According to N12, W5Mo [#65] has an average DOS within approximately ±0.4 eV of the Fermi level of 0.513 states/eV per atom.
According to HSEsol, B20 NiSi has a volume per atom of 11 Å^3/atom. Experimentally, NiSi (Pnma) has a volume of 12.15 Å³/atom (diffraction).
At the LDA level, TiAuAl [#216] shows a G_H of 61.63 GPa, a Young's modulus (Voigt–Reuss–Hill average) of 161.2 GPa, a single-crystal elastic constant C11 of 198.9 GPa, a single-crystal elastic constant C12 of 110.3 GPa and a single-crystal elastic constant C44 of 76.89 GPa.
At the LDA level, ordered In0.5Al0.25Ga0.25Te0.75Se0.25 [#8] (remark: doubtful: it includes the strain energy of another functional's geometry) shows a ΔH_mix relative to In2AlGaSe4 (Cm) and In2AlGaTe4 (Cm) of -2.896 meV per atom.
At the PET-OMAD-S (machine-learned potential) level, Ta2ZrV2N5 [#156] shows a ΔH_f of -1.4 eV atom⁻¹.
At the LDA level, B1 GaN (under biaxial strain of +4.5% in the (110) plane) shows a wavenumber of the lowest-lying optical phonon at the Brillouin zone centre (negative if imaginary) of -162.2 1/cm.
According to LC-ωPBE, ordered Ge0.25Si0.75 [#122] (+1.5% axial strain in the [100] direction) has a calculated band gap E_g of 5.1 eV.
At the r2SCAN level, ordered In0.25Ga0.5Al0.25As [#160] shows a volume per atom of 24 Å^3/atom.
At the GLLB-SC level, spinel Mg2GeO4 (under biaxial strain of -2% in the (001) plane) shows a calculated band gap E_g of 6.4 eV. In experiments on Mg2GeO4 (spinel, Fd-3m), the optical gap is 5.1 eV (film, spectroscopic ellipsometry).
At the HSE06 level, Mg2Zn2S3Te [Amm2] (at 3 GPa) (remark: without LO-TO splitting) shows a maximum zone-center phonon frequency (no LO-TO splitting) of 409 1/cm.
At the Stillinger-Weber (force field) level, Zn3S2Se [#115] shows a volume per atom of 21 Å^3/atom.
According to SevenNet-l3i5 (machine-learned potential), MgSnP2 [#122] (+1.2% axial strain in the [110] direction) has an energy relative to the unstrained structure of 0.800 meV per atom and an axial stress under uniaxial loading (tensile positive) of 0.841 GPa.